{"formula": "MgCd₃Te₄(112̄0) surface", "sg": "R3m, no. 160", "case": "9.2 Å film", "xc": "r²SCAN", "remark": "doubtful: it includes the strain energy of another functional's geometry", "surface energy σ [J/m2]": 0.3}
{"formula": "IrO2", "sg": "P42/mnm", "experiment": "volume 10.68 Å³/atom (diffraction)", "xc": "LDA", "atomic volume [A^3/atom]": 10}